First-principles data

According to r2SCAN+rVV10, C6H12Cl2HgN4S3 (No. 2) has a formation energy from the elements of -0.22 eV/atom.

At the DFT-HSE06 level, CsY5S8 (No. 12) (-3.6% isotropic strain within the (001) plane) shows a calculated minimum direct band gap of 3.047 eV.

At the BEEF-vdW level, Ag3Ga2InSeS5 (No. 1) (remark: doubtful: it includes the strain energy of another functional's geometry) shows a formation energy from the elements of -0.51 eV/atom.

At the DFT-r2SCAN level, MgHfZrAg (No. 99) shows an atomic volume of 20.9 Å^3/atom.

According to DFT-r2SCAN, K2AgAsSeS3 (No. 8) has an electron effective mass m* of 0.74 m₀.

According to SCAN, AgCuIn (I4/mmm) (remark: doubtful: it includes the strain energy of another functional's geometry) has a formation energy from the elements of 0.07 eV/atom.

At the r2SCAN+D3(BJ) level, C6Al2Cl10N2S4 (P-1) (at 1.5 GPa) shows an atomic volume of 20.0 Å^3/atom. When C6Al2Cl10N2S4 (P-1) at ambient pressure is measured, the volume is 22.63 Å³/atom (293 K, diffraction).

According to DFT-r2SCAN, VZnHgGa (I4/mmm) has a crystal density of 10.23 g/cc, an average nearest-neighbour interatomic distance of 2.719 Å, a lattice parameter a of 7.795 Å and a c-axis lattice parameter of 8.263 Å.